Simulation summary

PtS in P42/mmc, tetragonal, -2% biaxial strain parallel to (001) / GW (G₀W₀@PBE) / theoretical minimum direct band gap: 1.160 eV; vs measured: unstrained PtS (P42/mmc): band gap 0.64 eV (thermal gap)
Li2SiN2 in I4/mmm, tetragonal, using the Li2CN2 cell parameters / HSE / theoretical minimum direct band gap: 2.739 eV
GaInN2 in P-4m2, tetragonal / HSE06@PBE / theoretical minimum direct band gap: 1.366 eV; vs measured: In0.5Ga0.5N (alloy, wurtzite, P63mc): band gap 1.75 eV (film, 295 K, optical absorption)
InP / HSE06@PBE / theoretical minimum direct band gap: 1.347 eV; vs measured: band gap 1.35 eV (sphalerite, at Γ)
quartz (SiO2) in P3121, trigonal, +3.6% [0001] uniaxial strain, lateral dimensions fixed / HSE06@PBE / theoretical minimum direct band gap: 7.846 eV; vs measured: unstrained SiO2 (P42/mnm): optical gap 8.75 eV (single crystal, 290 K, optical absorption threshold)
rock-salt BaO in Fm-3m, cubic, external pressure of 3 GPa / GW (G₀W₀@PBEsol) / theoretical minimum direct band gap: 3.072 eV; vs measured: BaO (NaCl type, Fm-3m) at ambient pressure: smallest direct gap 3.98 eV (single crystal, 2 K, direct gap at X point)
GaAs, under uniaxial strain of -2.4% in the [110] direction / GW (G₀W₀@PBE) / theoretical minimum direct band gap: 1.279 eV; vs measured: unstrained GaAs (F-43m): band gap 1.42 eV (300 K, bulk)
SiSn in P-6m2, hexagonal, -0.8% biaxial strain parallel to (0001) / PBE0 / theoretical minimum direct band gap: 1.510 eV